DFT results

DFT-PBE run on Li2TiMoO6 (R3) finished: ρ_calc = 4.065 g/cc, nearest-neighbor distance averaged over all atoms = 1.870 Å, a-axis lattice constant = 5.108 Å, length of lattice vector c = 13.76 Å, ⟨d⟩ from the Ti site to its 6 NNs = 2.017 Å
rev-vdW-DF2 run on ordered Ge0.25Sn0.75O (Cm) finished: ρ_calc = 5.968 g/cc, nearest-neighbor distance averaged over all atoms = 2.073 Å, a-axis lattice constant = 4.963 Å, unit cell dimension b = 4.682 Å, length of lattice vector c = 11.81 Å, cell angle beta (conventional cell) = 92.47 degrees
DFT-PBE run on EuMg2Sb2 (P-3m1) finished: ρ_calc = 4.987 g/cc, nearest-neighbor distance averaged over all atoms = 2.966 Å, a-axis lattice constant = 4.724 Å, length of lattice vector c = 7.651 Å, ⟨d⟩ from the Eu site to its 6 NNs = 3.326 Å [experimental value: a = 4.653, c = 7.667 Å (trigonal CaAl2Si2-type, single crystal, 6.6 K, single-crystal neutron diffraction)]
DFT-r2SCAN run on Cu2AgSn (Fm-3m), +1.5% (001) biaxial strain finished: ρ_calc = 9.348 g/cc, nearest-neighbor distance averaged over all atoms = 2.734 Å, minimum first-shell distance around Ag = 2.734 Å, maximum first-shell Ag–neighbour separation r_max = 2.734 Å, strain component in the direction normal to (001) = -2.648 %
DFT-PBEsol run on YSc2In2N5 (P-1) finished: ρ_calc = 6.426 g/cc, nearest-neighbor distance averaged over all atoms = 2.261 Å, a-axis lattice constant = 5.617 Å, unit cell dimension b = 6.590 Å, length of lattice vector c = 7.321 Å
DFT-r2SCAN run on TiZr5N6 (P-6m2) finished: ρ_calc = 6.974 g/cc, nearest-neighbor distance averaged over all atoms = 2.263 Å, a-axis lattice constant = 3.149 Å, length of lattice vector c = 16.30 Å, ⟨d⟩ from the Ti site to its 6 NNs = 2.213 Å
DFT-PBEsol run on PbFCl-type BaFI finished: ρ_calc = 5.652 g/cc, nearest-neighbor distance averaged over all atoms = 2.957 Å, a-axis lattice constant = 4.596 Å, length of lattice vector c = 7.880 Å, ⟨d⟩ from the I site to its 9 NNs = 3.593 Å [experimental value: a = 4.654, c = 7.962 Å (PbFCl type, single crystal, X-ray diffraction); BaFI (P4/nmm): density = 5.45 g/cm³ (Eu-doped)]
r2SCAN+rVV10 run on Sn6C5Ge (P3m1) finished: ρ_calc = 6.629 g/cc, nearest-neighbor distance averaged over all atoms = 2.222 Å, a-axis lattice constant = 3.646 Å, mean first-shell distance ⟨R⟩ for the Sn site = 2.211 Å
rev-vdW-DF2 run on Sn2W2Se5Te3 (P3m1) finished: ρ_calc = 7.661 g/cc, nearest-neighbor distance averaged over all atoms = 2.728 Å, a-axis lattice constant = 3.565 Å, length of lattice vector c = 27.24 Å, ⟨d⟩ from the Sn site to its 6 NNs = 2.859 Å
DFT-PBE run on Ag4MgGe (P-6m2) finished: ρ_calc = 8.069 g/cc, nearest-neighbor distance averaged over all atoms = 2.742 Å, a-axis lattice constant = 4.672 Å, length of lattice vector c = 5.752 Å, mean first-shell distance ⟨R⟩ for the Ag site = 2.985 Å
DFT-PBEsol run on wurtzite GaN (P63mc) finished: ρ_calc = 6.106 g/cc, nearest-neighbor distance averaged over all atoms = 1.946 Å, a-axis lattice constant = 3.184 Å, length of lattice vector c = 5.187 Å, ⟨d⟩ from the Ga site to its 4 NNs = 1.948 Å [experimental value: density = 6.1 g/cm³ (hexagonal, 293 K), a = 3.189, c = 5.186 Å (wurtzite, single crystal, 5e+19 carriers per cm³, 298 K, platelets grown at high pressure, high free-electron concentration, X-ray diffraction)]
DFT-PBE run on Ag3NbSe4 (P-43m) finished: ρ_calc = 4.976 g/cc, nearest-neighbor distance averaged over all atoms = 2.548 Å, a-axis lattice constant = 6.252 Å, ⟨d⟩ from the Ag site to its 4 NNs = 2.643 Å
PBE+D3(BJ) run on NbSn2S6 (P-3m1) finished: ρ_calc = 4.591 g/cc, nearest-neighbor distance averaged over all atoms = 2.538 Å, a-axis lattice constant = 3.555 Å, length of lattice vector c = 17.27 Å, ⟨d⟩ from the Nb site to its 6 NNs = 2.513 Å
DFT-r2SCAN run on TaNb5Sb6 (Cm) finished: ρ_calc = 8.959 g/cc, nearest-neighbor distance averaged over all atoms = 2.794 Å, a-axis lattice constant = 12.81 Å, unit cell dimension b = 3.718 Å, length of lattice vector c = 11.20 Å, cell angle beta (conventional cell) = 106.9 degrees
DFT-PBEsol run on MoFe3Ge4 (R3) finished: ρ_calc = 8.748 g/cc, nearest-neighbor distance averaged over all atoms = 2.380 Å, a-axis lattice constant = 6.660 Å, length of lattice vector c = 8.213 Å, ⟨d⟩ from the Fe site to its 13 NNs = 2.696 Å
DFT-PBEsol run on InWO2 (R-3m) finished: ρ_calc = 10.46 g/cc, nearest-neighbor distance averaged over all atoms = 2.296 Å, a-axis lattice constant = 2.852 Å, length of lattice vector c = 22.36 Å, ⟨d⟩ from the W site to its 6 NNs = 2.111 Å
DFT-r2SCAN run on RuNiAl4 (R-3m) finished: ρ_calc = 4.703 g/cc, nearest-neighbor distance averaged over all atoms = 2.464 Å, a-axis lattice constant = 4.035 Å, length of lattice vector c = 20.11 Å, ⟨d⟩ from the Al site to its 10 NNs = 2.716 Å
PBE+D3(BJ) run on VNbTe4 (P-6m2) finished: ρ_calc = 7.314 g/cc, nearest-neighbor distance averaged over all atoms = 2.737 Å, a-axis lattice constant = 3.584 Å, length of lattice vector c = 13.35 Å, ⟨d⟩ from the Te site to its 3 NNs = 2.737 Å
PBE+D3(BJ) run on FeSe2 (P63/mmc) finished: ρ_calc = 6.497 g/cc, nearest-neighbor distance averaged over all atoms = 2.408 Å, a-axis lattice constant = 3.268 Å, length of lattice vector c = 11.82 Å, closest interatomic contact involving iron = 2.408 Å [experimental value: FeSe2 (marcasite, Pnnm): density = 7.05 g/cm³ (from X-ray cell)]
DFT-PBEsol run on Zn4TeO7 (F-43m) finished: ρ_calc = 5.266 g/cc, nearest-neighbor distance averaged over all atoms = 1.925 Å, a-axis lattice constant = 8.582 Å, ⟨d⟩ from the Zn site to its 4 NNs = 1.938 Å
DFT-PBEsol run on B2 TiCu finished: ρ_calc = 6.577 g/cc, nearest-neighbor distance averaged over all atoms = 2.634 Å, a-axis lattice constant = 3.041 Å, ⟨d⟩ from the Ti site to its 8 NNs = 2.634 Å [experimental value: TiCu (amorphous): density = 6.25 g/cm³]
DFT-r2SCAN run on Mn2CoFe (P4/mmm) (remark: doubtful) finished: ρ_calc = 7.866 g/cc, nearest-neighbor distance averaged over all atoms = 2.481 Å, a-axis lattice constant = 2.872 Å, length of lattice vector c = 5.749 Å, ⟨d⟩ from the Fe site to its 8 NNs = 2.502 Å
DFT-PBEsol run on Fe6Co5Mn (Pmmm) finished: ρ_calc = 8.636 g/cc, nearest-neighbor distance averaged over all atoms = 2.422 Å, a-axis lattice constant = 2.786 Å, unit cell dimension b = 5.614 Å, length of lattice vector c = 8.416 Å, ⟨d⟩ from the Mn site to its 8 NNs = 2.423 Å
DFT-PBEsol run on CdMgTe2 (R3m) finished: ρ_calc = 4.814 g/cc, nearest-neighbor distance averaged over all atoms = 2.794 Å, a-axis lattice constant = 4.578 Å, length of lattice vector c = 22.34 Å, ⟨d⟩ from the Mg site to its 4 NNs = 2.788 Å